DFT results

Hf3V3N in Fd-3m, cubic / r2SCAN+rVV10 / largest local moment 1.07 μ_B / spontaneous magnetization 0.00 T / magnitude of the spin polarization at the Fermi level 38 %
CoIrBe2 in Fm-3m, cubic / r²SCAN / largest local moment 1.37 μ_B / spontaneous magnetization 0.00 T / magnitude of the spin polarization at the Fermi level 0.00 % / ferromagnetic stabilization energy relative to the lowest competing magnetic order -39 meV per magnetic atom
EuPd2Si2 in I4/mmm, tetragonal / r²SCAN / largest local moment 6.71 μ_B / spontaneous magnetization 0.00 T / magnitude of the spin polarization at the Fermi level 0.00 % / ferromagnetic stabilization energy relative to the lowest competing magnetic order -20 meV per magnetic atom
BaNd2CoO5 in Immm, orthorhombic / r2SCAN+U (remark: 4f moments left out) / largest local moment 2.47 μ_B / spontaneous magnetization 0.00 T / ferromagnetic stabilization energy relative to the lowest competing magnetic order -51 meV per magnetic atom [lab value: ordered moment = 3.08 μB (for Co, 1.5 K, neutron powder diffraction)]
Ba2V3O9 in P21 / HSE / largest local moment 0.70 μ_B / spontaneous magnetization 0.00 T / ferromagnetic stabilization energy relative to the lowest competing magnetic order -2 meV per magnetic atom
MnGe23O48 in C2 / r2SCANh (remark: the magnetic order is undecided) / largest local moment 2.34 μ_B / spontaneous magnetization 0.04 T
Li4Ni3Sn5O16 in P1 / r2SCAN+U (remark: the magnetic order is undecided) / largest local moment 1.67 μ_B / spontaneous magnetization 0.15 T / ferromagnetic stabilization energy relative to the lowest competing magnetic order 1 meV per magnetic atom
LiNb2O4 in Pnnm, orthorhombic / r²SCAN (remark: the magnetic order is undecided) / largest local moment 0.04 μ_B / spontaneous magnetization 0.03 T / magnitude of the spin polarization at the Fermi level 45 %
Hf7Sn8OsF48 in I4/mmm, tetragonal / r2SCAN0 (remark: the magnetic order is undecided) / largest local moment 1.01 μ_B / spontaneous magnetization 0.02 T
Gd2SbO2 in I4/mmm, tetragonal / r²SCAN / largest local moment 6.84 μ_B / spontaneous magnetization 0.00 T / magnitude of the spin polarization at the Fermi level 0.00 % / ferromagnetic stabilization energy relative to the lowest competing magnetic order -8 meV per magnetic atom
La24Al7TiO48 in Cm, monoclinic / HSE (remark: the magnetic order is undecided) / largest local moment 0.60 μ_B / spontaneous magnetization 0.01 T
CrNb3S6 in P6322 / r²SCAN / largest local moment 2.84 μ_B / spontaneous magnetization 0.20 T / magnitude of the spin polarization at the Fermi level 88 % / ferromagnetic stabilization energy relative to the lowest competing magnetic order 17 meV per magnetic atom [lab value: saturation moment per atom = 0.29 μB (sqrt3 x sqrt3 Cr-intercalated 2H-NbS2, 4.2 K, M(H) magnetometry)]
In3CrF6 in R-3 / r2SCAN+U (remark: the magnetic order is undecided) / largest local moment 2.44 μ_B / spontaneous magnetization 0.21 T / ferromagnetic stabilization energy relative to the lowest competing magnetic order 0.0 meV per magnetic atom
Ag3Hf2F14 in P-1, triclinic / r²SCAN / largest local moment 0.61 μ_B / spontaneous magnetization 0.00 T
Sr2RuNbO6 in I4/m, tetragonal / r²SCAN / largest local moment 0.63 μ_B / spontaneous magnetization 0.09 T / magnitude of the spin polarization at the Fermi level 100 % / ferromagnetic stabilization energy relative to the lowest competing magnetic order 40 meV per magnetic atom
Tc2FeSn3 in Cmmm, orthorhombic / r²SCAN / largest local moment 2.93 μ_B / spontaneous magnetization 0.00 T / magnitude of the spin polarization at the Fermi level 0.00 % / ferromagnetic stabilization energy relative to the lowest competing magnetic order -20 meV per magnetic atom
LaCrO3 in Pnma / r²SCAN / largest local moment 2.33 μ_B / spontaneous magnetization 0.00 T / ferromagnetic stabilization energy relative to the lowest competing magnetic order -80 meV per magnetic atom [lab value: ordered moment = 2.8 μB (powder, for Cr, neutron diffraction)]
Sc9In3N2 in P4/mmm, tetragonal / r2SCAN+rVV10 / largest local moment 0.54 μ_B / spontaneous magnetization 0.00 T / magnitude of the spin polarization at the Fermi level 0.00 % / ferromagnetic stabilization energy relative to the lowest competing magnetic order -10 meV per magnetic atom
Ni3Pd4 in C2/m, monoclinic / r²SCAN / largest local moment 1.06 μ_B / spontaneous magnetization 0.49 T / magnitude of the spin polarization at the Fermi level 73 % / ferromagnetic stabilization energy relative to the lowest competing magnetic order 41 meV per magnetic atom
Co3Pd in P63/mmc, hexagonal / r²SCAN / largest local moment 2.05 μ_B / spontaneous magnetization 1.46 T / magnitude of the spin polarization at the Fermi level 40 % / ferromagnetic stabilization energy relative to the lowest competing magnetic order 93 meV per magnetic atom
CaFe2O(AsO4)2 in Pnma / r2SCAN+U / largest local moment 4.04 μ_B / spontaneous magnetization 0.00 T / ferromagnetic stabilization energy relative to the lowest competing magnetic order -81 meV per magnetic atom
Cu20O8(NO4)(AsO4)7 in P1, triclinic / r2SCAN+U / largest local moment 0.70 μ_B / spontaneous magnetization 0.00 T / ferromagnetic stabilization energy relative to the lowest competing magnetic order -13 meV per magnetic atom
Co5B2P in I4/mcm / r2SCAN+rVV10 / largest local moment 1.23 μ_B / spontaneous magnetization 0.90 T / magnitude of the spin polarization at the Fermi level 33 % / ferromagnetic stabilization energy relative to the lowest competing magnetic order 7 meV per magnetic atom
V5Ge in P42/mmc, tetragonal / r²SCAN (remark: the magnetic order is undecided) / largest local moment 0.10 μ_B / spontaneous magnetization 0.04 T / magnitude of the spin polarization at the Fermi level 1 % / ferromagnetic stabilization energy relative to the lowest competing magnetic order 0.0 meV per magnetic atom
Y11NiAl20O48 in F222 / r²SCAN (remark: the magnetic order is undecided) / largest local moment 1.95 μ_B / spontaneous magnetization 0.04 T / ferromagnetic stabilization energy relative to the lowest competing magnetic order 0.0 meV per magnetic atom
Y8MnSc23O48 in P1, triclinic / r²SCAN (remark: the magnetic order is undecided) / largest local moment 3.29 μ_B / spontaneous magnetization 0.05 T / ferromagnetic stabilization energy relative to the lowest competing magnetic order 0.0 meV per magnetic atom
GeMo31S64 in P-6m2, hexagonal / r2SCAN+rVV10 / largest local moment 0.27 μ_B / spontaneous magnetization 0.00 T / ferromagnetic stabilization energy relative to the lowest competing magnetic order -5 meV per magnetic atom
Y2Co2In in Immm, orthorhombic / r²SCAN (remark: the magnetic order is undecided) / largest local moment 1.60 μ_B / spontaneous magnetization 0.22 T / magnitude of the spin polarization at the Fermi level 47 % / ferromagnetic stabilization energy relative to the lowest competing magnetic order 3 meV per magnetic atom
MnAl6 in Cmcm, orthorhombic / r²SCAN / largest local moment 1.63 μ_B / spontaneous magnetization 0.00 T / magnitude of the spin polarization at the Fermi level 0.00 %
U2RhGa3 in P63/mmc / r²SCAN / largest local moment 1.84 μ_B / spontaneous magnetization 0.00 T / magnitude of the spin polarization at the Fermi level 0.00 % / ferromagnetic stabilization energy relative to the lowest competing magnetic order -15 meV per magnetic atom
Hf2ZrFe9 in R-3m, rhombohedral / r²SCAN / largest local moment 2.62 μ_B / spontaneous magnetization 1.25 T / magnitude of the spin polarization at the Fermi level 13 % / ferromagnetic stabilization energy relative to the lowest competing magnetic order 123 meV per magnetic atom
Gd3BiMo6O24 in P1, triclinic / r²SCAN (remark: the magnetic order is undecided) / largest local moment 6.89 μ_B / spontaneous magnetization 0.52 T / ferromagnetic stabilization energy relative to the lowest competing magnetic order 0.0 meV per magnetic atom